First-principles data

With hybrid DFT (HSE06), we obtain for Mo$_2$NiAl$_3$ (R$\bar{3}$m) (remark: without LO-TO splitting) a highest Γ-point phonon frequency of 590 1/cm. With MACE-MPA-0 (machine-learned potential), we obtain for AgSeO₃ (P2₁/m) (under biaxial strain of +4.5% in the (001) plane, other dimensions fixed) (remark: without LO-TO splitting) a highest Γ-point phonon frequency of 815 1/cm. With DFT (PBEsol), we obtain for SrPd2As2 (I4/mmm) (on the lattice of SrCo2As2) (remark: without LO-TO splitting) a highest Γ-point phonon frequency of 222 1/cm. With rVV10, we obtain for PdAlO2 (R-3m) (remark: without LO-TO splitting) a highest Γ-point phonon frequency of 725 1/cm. Calculations on β-zinc molybdenum oxide ([001] axis strained uniaxially by +3%) with hybrid DFT (HSE06) (remark: without LO-TO splitting) yield a highest Γ-point phonon frequency of 916 1/cm. When unstrained ZnMoO4 (P2/c) is measured, the highest zone-centre phonon is 878 cm⁻¹ (powder, FT-Raman). Calculations on RuRhP (F$\bar{4}$3m) with DFT (PBEsol) (remark: without LO-TO splitting) yield a highest Γ-point phonon frequency of 351 1/cm. With hybrid DFT (HSE06), we obtain for TiZn$_2$Sn (P4/mmm) (remark: without LO-TO splitting) a highest Γ-point phonon frequency of 260 1/cm. Calculations on Nb₃MoCN₂ (Immm) with DFT (PBEsol) (remark: without LO-TO splitting) yield a highest Γ-point phonon frequency of 704 1/cm.